formula  space group  system  theory  remark  result  observed
C6H16CoN10O8  P-1  (001) plane strained biaxially by +3.6%  HSE06+D3  -  length of lattice vector a 6.279 Å; unit cell dimension b 6.687 Å; c-axis lattice parameter 9.269 Å; density ρ 1.873 g/cm3; average nearest-neighbor distance 1.148 Å; minimum first-shell distance around O 0.973 Å  -
CuAg5Sn2  Pm  -  r²SCAN  -  length of lattice vector a 5.098 Å; unit cell dimension b 4.746 Å; c-axis lattice parameter 5.980 Å; density ρ 9.643 g/cm3; average nearest-neighbor distance 2.881 Å; conventional unit-cell parameter β 90.13 °  -
carbon dioxide (CO2)  P42/mnm  starting from the P42/mnm structure  HSE06+D3  doubtful: two programs disagree under rVV10  length of lattice vector a 4.337 Å  -
Ruddlesden–Popper Sr4Ti3O10  -  -  HSE  -  length of lattice vector a 3.897 Å; c-axis lattice parameter 28.11 Å; density ρ 5.089 g/cm3; average nearest-neighbor distance 2.103 Å; minimum first-shell distance around Ti 1.935 Å; longest Ti bond length in the first coordination shell 1.986 Å  a = 3.9, c = 28.1 Å (Ruddlesden-Popper)
WMn2AlB4  Pmmm  -  GGA-PBEsol  -  length of lattice vector a 2.976 Å; unit cell dimension b 3.015 Å; c-axis lattice parameter 8.073 Å; density ρ 8.344 g/cm3; average nearest-neighbor distance 1.962 Å  -
Sr2CaPBi  P4/mmm  -  r²SCAN  -  length of lattice vector a 5.761 Å; c-axis lattice parameter 5.429 Å; density ρ 4.196 g/cm3; average nearest-neighbor distance 3.029 Å  -
Ga4AlN2P3  R3m  pressure: 10 GPa  r²SCAN  -  length of lattice vector a 3.479 Å; c-axis lattice parameter 43.32 Å; density ρ 4.681 g/cm3; average nearest-neighbor distance 2.086 Å; P-site bond length averaged over the 4 nearest neighbours 2.229 Å  -
FeCoPtNi  Pmmm  (001) plane strained biaxially by +0.5%  GGA-PBEsol  -  length of lattice vector a 3.601 Å; unit cell dimension b 3.626 Å; c-axis lattice parameter 3.666 Å; density ρ 12.79 g/cm3; average nearest-neighbor distance 2.555 Å; minimum first-shell distance around Fe 2.555 Å  -
Fe3CoAl4  P4/mmm  pressure: 8 GPa  GGA-PBEsol  -  length of lattice vector a 2.802 Å; c-axis lattice parameter 11.22 Å; density ρ 6.303 g/cm3; average nearest-neighbor distance 2.427 Å; minimum first-shell distance around Co 2.428 Å; longest Co bond length in the first coordination shell 2.428 Å  -
Al2Zr2TeSe  P4mm  (110) plane strained biaxially by +1%  r²SCAN  -  length of lattice vector a 4.545 Å; c-axis lattice parameter 6.419 Å; density ρ 5.549 g/cm3; average nearest-neighbor distance 2.699 Å; minimum first-shell distance around Se 2.568 Å; longest Se bond length in the first coordination shell 3.257 Å  -
Na4AlGaF10  C2/m  -  r²SCAN  -  length of lattice vector a 6.467 Å; unit cell dimension b 10.15 Å; c-axis lattice parameter 6.487 Å; density ρ 3.163 g/cm3; average nearest-neighbor distance 1.954 Å; conventional unit-cell parameter β 110.9 °  -
HfPdSb  P-62m  (0001) plane strained biaxially by +0.5%  r²SCAN  -  length of lattice vector a 7.015 Å; c-axis lattice parameter 4.121 Å; density ρ 11.54 g/cm3; average nearest-neighbor distance 2.730 Å; minimum first-shell distance around Sb 2.632 Å; longest Sb bond length in the first coordination shell 2.955 Å  -
Sr2RuS4  I4/mmm  -  r²SCAN  -  length of lattice vector a 4.542 Å; c-axis lattice parameter 15.47 Å; density ρ 4.209 g/cm3; average nearest-neighbor distance 2.538 Å; minimum first-shell distance around Ru 2.271 Å; longest Ru bond length in the first coordination shell 2.536 Å  -
Cu2HgSnS2Se2  C2  -  r²SCAN  -  length of lattice vector a 12.55 Å; unit cell dimension b 5.720 Å; c-axis lattice parameter 5.734 Å; density ρ 6.040 g/cm3; average nearest-neighbor distance 2.385 Å; conventional unit-cell parameter β 116.7 °  -
TiTaCo2Al4  Pmm2  +0.75% biaxial strain in the (010) plane  r²SCAN  -  length of lattice vector a 2.909 Å; unit cell dimension b 4.296 Å; c-axis lattice parameter 9.035 Å; density ρ 6.686 g/cm3; average nearest-neighbor distance 2.512 Å; minimum first-shell distance around Al 2.427 Å  -
SrB2PbO6  R-3  (0001) plane strained biaxially by +3%  HSE  -  length of lattice vector a 5.174 Å; c-axis lattice parameter 16.69 Å; density ρ 5.310 g/cm3; average nearest-neighbor distance 1.582 Å; minimum first-shell distance around O 1.383 Å; longest O bond length in the first coordination shell 1.383 Å  -
TaNbN  Cm  (001) plane strained biaxially by -1.5%  r²SCAN  -  length of lattice vector a 5.220 Å; unit cell dimension b 9.043 Å; c-axis lattice parameter 5.023 Å; density ρ 12.10 g/cm3; average nearest-neighbor distance 2.141 Å; minimum first-shell distance around Ta 2.130 Å  -
TaNb4  I4/m  -  r²SCAN  -  length of lattice vector a 7.381 Å; c-axis lattice parameter 3.303 Å; density ρ 10.20 g/cm3; average nearest-neighbor distance 2.838 Å  -
Pt3Se4  R-3m  -  rev-vdW-DF2  -  length of lattice vector a 3.772 Å; c-axis lattice parameter 34.25 Å; density ρ 10.64 g/cm3; average nearest-neighbor distance 2.494 Å  -
Ag2CoI4  P-42m  moments aligned in the same direction  rVV10  -  length of lattice vector a 6.673 Å; c-axis lattice parameter 5.738 Å; density ρ 5.084 g/cm3; average nearest-neighbor distance 2.721 Å  -
LaAuGe  P63mc  -  GGA-PBEsol  -  length of lattice vector a 4.478 Å; c-axis lattice parameter 7.935 Å; density ρ 9.845 g/cm3; average nearest-neighbor distance 2.780 Å  a = 4.462, c = 8.161 Å (diffraction)
Pb7SnS6Se2  P2/m  (100) plane strained biaxially by -1.5%  HSE  -  length of lattice vector a 7.442 Å; unit cell dimension b 4.177 Å; c-axis lattice parameter 13.87 Å; density ρ 7.524 g/cm3; average nearest-neighbor distance 2.958 Å; minimum first-shell distance around Pb 2.925 Å  -
SbAs3Se6  P21/m  [100] axis strained uniaxially by +1.6%  HSE06+D3  -  length of lattice vector a 11.76 Å; unit cell dimension b 3.783 Å; c-axis lattice parameter 12.09 Å; density ρ 5.344 g/cm3; average nearest-neighbor distance 2.495 Å; minimum first-shell distance around Sb 2.646 Å  -
Ta11Cr  Cmmm  (100) plane strained biaxially by -0.8%  r²SCAN  -  length of lattice vector a 4.679 Å; unit cell dimension b 13.77 Å; c-axis lattice parameter 6.506 Å; density ρ 16.19 g/cm3; average nearest-neighbor distance 2.772 Å; minimum first-shell distance around Cr 2.719 Å  -